First-principles data

Crystal  Symmetry  experimental value  Functional  Remark  Result
B20 CoSi  P213  bulk modulus = 207 GPa  DFT-PBEsol  -  bulk modulus 242 GPa
GeTi3C3Sn  #6  -  DFT-PBEsol  -  mean distance from the Ti site to its first shell of neighbours 2.040 Å
SiS2  P21/c  -  PET-OMAD-S+D3(BJ) (machine-learned potential)  -  lowest optical phonon at the zone centre (negative if imaginary) 88.33 cm⁻¹
Cs2SnGeBr3Cl3  #47  -  PW91  doubtful: the gap is so narrow that the bands may be crossed or inverted  theoretical smallest direct gap 0.123 eV